Simulation summary

According to PET-OMAD-S+D3(BJ) (machine-learned potential), ordered GaP0.25As0.75 (#6) (under 2 GPa) has an atomic volume of 21 A^3/atom.
At the LDA level, Ag7Li (#225) (uniaxially strained by -1.6% along [110]) shows an atomic volume of 16 A^3/atom.
At the MACE-MPA-0 (machine-learned potential) level, HfO9Sr3Ti2 (#65) shows an atomic volume of 13 A^3/atom.
According to LDA, AsGa3P2 (#156) has an atomic volume of 20 A^3/atom.
At the AM05 level, Sc2Se5Sn2 (#8) shows an atomic volume of 25 A^3/atom.
According to PET-OMat-S (machine-learned potential), ordered In0.5Ga0.5P0.5Sb0.5 (#156) has an atomic volume of 28 A^3/atom.
At the PBEsol level, AgORb (#139) shows an atomic volume of 24 A^3/atom. When AgORb (I4/mmm) is measured, the volume is 23.74 Å³/atom (diffraction).
According to MACE-MPA-0 (machine-learned potential), ordered PdTe0.5Se1.5 (#4) ((010) plane strained biaxially by -2.25%) has an atomic volume of 22 A^3/atom.